{"formula": "monoclinic ordered In0.5Ga1.5O3", "sg": "Cm", "xc": "r2SCAN", "electron effective mass [electron masses]": 0.24}
{"formula": "rhombohedral ordered ZnGa1.5Al0.5O4", "sg": "R-3m", "case": "sheared by +3.6% between the [1-100] and [0001] axes", "xc": "mBJ", "electron effective mass [electron masses]": 0.36}
{"formula": "hexagonal diamond Si", "sg": "P63/mmc", "case": "+1.5% shear strain between [0001] and [1-100]", "xc": "LDA", "remark": "doubtful: the gap is so narrow that the bands may be inverted", "electron effective mass [electron masses]": 0.27, "observed": "unstrained Si (Fd-3m): electron mass 0.26 mₑ (a conductivity mass)"}
{"formula": "monoclinic C2H6Hg", "sg": "P21/c", "xc": "HSE06+D3", "remark": "doubtful", "electron effective mass [electron masses]": 1.03}
{"formula": "orthorhombic Sr2CaBi2", "sg": "Cmc21", "xc": "TASK", "electron effective mass [electron masses]": 0.35}
{"formula": "tetragonal ordered Tl2Cd0.5Hg0.5SiSe4", "sg": "P-42m", "case": "with the lattice vectors of Tl4CdHgSi2Te8", "xc": "r2SCAN", "electron effective mass [electron masses]": 0.46}
{"formula": "monoclinic CaAu2GeS2Se2", "sg": "C2", "xc": "rev-vdW-DF2", "electron effective mass [electron masses]": 0.32}
{"formula": "trigonal NaInHfF6", "sg": "P312", "xc": "AK13", "remark": "doubtful", "electron effective mass [electron masses]": 3.03}
{"formula": "rhombohedral CdBi2S4", "sg": "R-3m", "case": "+1.5% axial strain along [1-100] at fixed cross-section", "xc": "PBEsol+D3(BJ)", "electron effective mass [electron masses]": 0.17}
{"formula": "orthorhombic H3GaNF3", "sg": "Aem2", "case": "(010)-plane biaxial strain: +0.75%", "xc": "r2SCAN", "electron effective mass [electron masses]": 0.53}
{"formula": "4H-SiC", "sg": "P63mc", "case": "+1.5% shear strain between [1-100] and [11-20]", "xc": "TASK", "electron effective mass [electron masses]": 0.33, "observed": "unstrained SiC (4H, P63mc): electron mass 0.36 m_e (300 K)"}
{"formula": "orthorhombic Bi2GeO5", "sg": "Cmc21", "case": "-3.6% [010] uniaxial strain", "xc": "r2SCAN", "electron effective mass [electron masses]": 0.53}
{"formula": "orthorhombic Zn3SeTe2", "sg": "C222", "case": "(001)-plane biaxial strain: -0.75%", "xc": "GLLB-SC", "electron effective mass [electron masses]": 0.07}
{"formula": "monoclinic Ba2SrTi3O9", "sg": "Cm", "case": "sheared by +4.5% between the [001] and [100] axes", "xc": "optB88-vdW", "electron effective mass [electron masses]": 0.88}
{"formula": "monoclinic C12H9NOS2", "sg": "P21/c", "case": "at 1 gigapascals", "xc": "rVV10", "remark": "doubtful: the cell isn't fully relaxed", "electron effective mass [electron masses]": 3.38}
{"formula": "AlGaTe2", "sg": "Cm", "xc": "r2SCAN+D3(BJ)", "remark": "doubtful", "electron effective mass [electron masses]": 0.28}